Simulation summary

r2SCAN+rVV10 predicts that CuIn2Al2F15 [R-3c] (remark: the magnetic order is undecided) has a total magnetic moment per atom of 0.10 μB/atom.

When Fe3GaTe2 (P63/mmc) is measured, the saturation moment per atom is 0.8039 μB (hexagonal layered, 2 K, SQUID magnetometry). r²SCAN gives Fe₃GaTe₂ [P6₃/mmc] (remark: the magnetic order is undecided) a total magnetic moment per atom of 1.22 μB/atom.

r²SCAN gives V₂Ge₂N [P6₃/mmc] a total magnetic moment per atom of 0.00 μB/atom.

r²SCAN gives La₆As₂PF₆ [P3̄1m] a total magnetic moment per atom of 0.00 μB/atom.

r²SCAN predicts that BaAu₂SnSe₄ [P4̄2₁c] has a total magnetic moment per atom of 0.00 μB/atom.

r²SCAN gives ZnBe₂O₃ [Cmc2₁] a total magnetic moment per atom of 0.00 μB/atom.

r²SCAN predicts that Lu₄GaTe₃ [P2/c] has a total magnetic moment per atom of 0.00 μB/atom.

r²SCAN gives ZnAl₂Se₄ [Fd3̄m] a total magnetic moment per atom of 0.00 μB/atom.